DFT results

MgCd3S3Se (Pmm2)
functional: r²SCAN
E − E(Pmmm ordering): -4.562 meV/atom

CNTi$_4$ (Cmmm, #65)
functional: GGA-PBEsol
V/N: 12 Å³ per atom

Ba2In2O5 (Ima2), +2% uniaxial strain along [010], other dimensions held
functional: GGA-PBEsol
calculated energy gap: 0.9 eV
lab value: Ba2In2O5 (Ima2): optical gap = 2.94 eV (at an unstated temperature, by diffuse reflectance spectroscopy, on a polycrystal)

IrCo6Ni5 (Cmmm)
functional: N12
DOS near E$_F$ (about ±0.4 eV): 1.296 states/eV per atom
spin polarization near the Fermi level: -53.00 %
maximum local spin moment: 1.636 Bohr magnetons

Hf3Sn2 (P4/mbm)
functional: r²SCAN
ΔH$_f$: -0.4 eV/atom

Cs2InBiI6 (Fm-3m)
functional: evGW0@r²SCAN
calculated energy gap: 1.0 eV

CuNd2O4 (I4/mmm, tetragonal)
functional: PBEsol+SOC
net magnetic moment μ: 0.8 μB per atom

Cd$_4$SeTe$_3$ (P-43m, #215)
functional: r²SCAN
a-axis length: 6.453 Å
mass density: 5.631 g/cm3
mean nearest-neighbor separation: 2.746 Å
shortest Se nearest-neighbour distance: 2.696 Å
longest Se bond length in the first coordination shell: 2.696 Å

Ni2GaS3 (Cm), Cm order
functional: PBEsol+DMFT
calculated energy gap: 0.0 eV

Mn$_2$ScTi (P4/mmm, #123)
functional: PET-OMat-S (machine-learned potential)
remark: without LO-TO splitting
ω$_{max}$(Γ): 237 cm^-1

AgTa (P4/mmm, #123)
functional: DFT-LDA
ΔH$_f$: 0.3 eV/atom

TiMn2Fe5 (I4/mmm), at 2.5 GPa
functional: GGA-PBEsol
remark: doubtful
DOS near E$_F$ (about ±0.2 eV): 1.084 states/eV per atom
spin polarization near the Fermi level: -15.13 %
maximum local spin moment: 1.336 Bohr magnetons
E$_{MCA}$ (positive: easy axis, negative: easy plane): 0.078 meV/atom
magneto-crystalline anisotropy energy (MAE) per volume (positive values favour an easy axis): 1.160 MJ/m³
orbital moment m$_{orb}$ of the most strongly magnetic element: 0.041 Bohr magnetons

CoCrLa$_2$O$_6$ (R-3, #148)
functional: PBEsol+U
net magnetic moment μ: 0.3 μB per atom

CCl$_3$F$_3$Ge (C2/m, #12), +2% strain applied along the [100] axis
functional: SevenNet-l3i5+D3(BJ) (machine-learned potential)
V/N: 22 Å³ per atom

Te$_4$V$_2$Zr (Cm, #8)
functional: DFT-LDA
remark: doubtful: it includes the strain energy of another functional's geometry
ΔH$_f$: -0.4 eV/atom

NaNbO3 (Pm-3m)
functional: GGA-PBEsol
V/N: 12 Å³ per atom
lab value: volume = 12.24 Å³/atom (diffraction)

GeNi$_3$SiTi (P-6m2, #187)
functional: PBEsol+SOC
calculated energy gap: 0.0 eV

Ta8Re (I4/mmm)
functional: GGA-PBEsol
calculated energy gap: 0.0 eV

Au4CuSn4 (I-42m)
functional: GGA-PBEsol
mass density: 11.41 g/cm3
mean nearest-neighbor separation: 2.592 Å
a-axis length: 5.796 Å
cell length c: 11.49 Å
average distance from the Sn site to its 7 nearest neighbors: 2.856 Å

O$_5$Pb$_2$Sc$_2$ (C2/m, #12)
functional: GGA-PBEsol
remark: doubtful
m$_e$*: 0.84 mₑ

Cs2Cu2ZrTe4 (C222), -0.75% biaxial strain in the (001) plane
functional: WC
V/N: 31 Å³ per atom

C$_{14}$H$_8$Se$_2$ (P2$_1$/c, #14)
functional: rVV10
calculated energy gap: 2.3 eV

GeI$_3$ (R-3, #148), (10-10) plane strained biaxially by +3%
functional: TM
calculated lowest direct band-gap energy E$_{dir}$: 2.244 eV

Hf$_2$S$_8$SnZr (C2/m, #12)
functional: BEEF-vdW
remark: doubtful: it includes the strain energy of another functional's geometry
ΔH$_f$: -1.3 eV/atom